{"formula": "ε-Ti2N", "case": "-1.2% biaxial strain parallel to (100)", "xc": "r²SCAN", "V/N [A^3/atom]": 12, "expt.": "unstrained Ti2N (P42/mnm): volume = 12.37 Å³/atom (diffraction)"}
{"formula": "pyrochlore-type In2Si2O7", "xc": "HSE06", "V/N [A^3/atom]": 9, "expt.": "In2Si2O7 (C2/m): volume = 11.89 Å³/atom (300 K, diffraction)"}
{"formula": "orthorhombic PdNi", "sg": "#63", "case": "nonmagnetic calculation", "xc": "GGA-PBEsol", "average DOS within approximately ±0.4 eV of the Fermi level [states/eV per atom]": 2.253, "energy with respect to the ferromagnetically initialized state [meV per Ni atom]": 82.14}
{"formula": "monoclinic Pb2MgZnSe4", "sg": "#6", "xc": "PET-OMat-S (machine-learned potential)", "remark": "without LO-TO splitting", "highest Γ-point phonon frequency [cm^-1]": 282}
{"formula": "monoclinic CrIr2Te4", "sg": "#12", "xc": "GGA-PBEsol", "crystal density [g/cm³]": 10.09, "⟨d_NN⟩ [Å]": 2.672, "a [Å]": 12.89, "b-axis length [Å]": 4.089, "c [Å]": 7.040, "cell angle beta (conventional cell) [°]": 122.8}
{"formula": "MgMnSe2", "sg": "P4/mmm", "case": "at 10 GPa", "xc": "HSE06", "remark": "not the ground state; doubtful", "calculated energy band gap [eV]": 0.4}
{"formula": "orthorhombic Cs2SrTe2", "sg": "#72", "xc": "r²SCAN", "electron effective mass [mₑ]": 0.31}
{"formula": "tetragonal LaRuCrSi2", "sg": "#119", "xc": "LDA", "formation enthalpy [eV atom⁻¹]": -0.6}